Calculated properties

Compound	Symmetry	Case	Functional	Result	measured
rock-salt CaO	Fm-3m, no. 225	-	PBEsol	me* 0.55 m₀	CaO (phase not stated): electron mass = 0.68 m_e (700 to 800 K, polaron, Hall mobility)
alpha-CaF2	-	+1.5% uniaxial strain along [001]	PET-MAD-S 1.6 (machine-learned potential)	cell volume per atom 13.6 Å³/atom	unstrained CaF2 (Fm-3m): volume = 13.59 Å³/atom (diffraction)
tetragonal Hf2MoNbN4	I-4m2, no. 119	-	r²SCAN	mass density 11.32 g/cm^3; mean NN distance 2.205 Å; lattice parameter a 4.466 Å; lattice parameter c 8.852 Å; average Mo-site bond length (6 nearest neighbors) 2.234 Å	-
hexagonal AgAl3	P6_3/mmc, no. 194	-	PET-OMat-S (machine-learned potential)	formation enthalpy 0.17 eV per atom	-